{"compound": "ordered GaAs₀.₅P₀.₅", "space_group": "Cmmm", "method": "r²SCAN+D3(BJ)", "ΔH_mix relative to GaAs (P42/mnm) and GaP (P42/mnm) [meV/atom]": 3.346}
{"compound": "VIrGe", "space_group": "F-43m", "method": "HSE06", "lowest zone-centre optic mode frequency (negative when imaginary) [cm⁻¹]": 231.8}
{"compound": "Ag₅Sr", "space_group": "F4̄3m", "system": "constrained to the CaAg₅ lattice", "method": "r²SCAN", "average nearest-neighbor distance [angstrom]": 2.912, "average Sr-site bond length (16 nearest neighbors) [angstrom]": 3.277}
{"compound": "Cr₄TaTi", "space_group": "F4̄3m", "system": "biaxially strained by -1% in the (110) plane", "method": "r²SCAN", "V/N [A^3/atom]": 13}
{"compound": "beta-MgAgSb", "space_group": "P4/nmm", "method": "CHGNet 0.3.0 (machine-learned potential)", "lowest zone-centre optic mode frequency (negative when imaginary) [cm⁻¹]": 42.92}
{"compound": "InAuRhY", "space_group": "Pmmm", "method": "r²SCAN+SOC", "density of states within about 0.2 eV of the Fermi energy [states/eV per atom]": 0.452, "average Fermi velocity [10⁵ m/s]": 6.161}
{"compound": "IrLaCa", "space_group": "P3m1", "method": "vdW-DF-C09", "theoretical band-gap energy [eV]": 0.0}
{"compound": "BiYO₂Se", "space_group": "Cmcm", "method": "LDA", "hole effective mass m_h* harmonically averaged over directions [mₑ]": 0.584, "max. Γ phonon freq. (computed cell) [cm⁻¹]": 571.5}
{"compound": "LiNbO3-type TiMgO₃", "method": "TPSS", "V/N [A^3/atom]": 10, "lab value": "TiMgO3 (R-3): volume = 10.26 Å³/atom (diffraction)"}
{"compound": "FeCoAl2", "space_group": "Fm-3m", "system": "at 10 GPa", "method": "LDA", "remark": "without LO-TO splitting", "highest phonon wavenumber at q = 0 (without LO–TO splitting) [cm⁻¹]": 405}
{"compound": "Al₂In₃N₃P₂", "space_group": "R3m", "system": "constrained to the Ga₃Al₂N₃P₂ lattice", "method": "TASK", "density of states within about 0.2 eV of the Fermi energy [states/eV per atom]": 0.061}
{"compound": "GaAl3As2PSb", "space_group": "Cm", "method": "HSE06", "avg. distance from P to its 4 NNs [angstrom]": 2.417, "avg. distance from As to its 4 NNs [angstrom]": 2.479}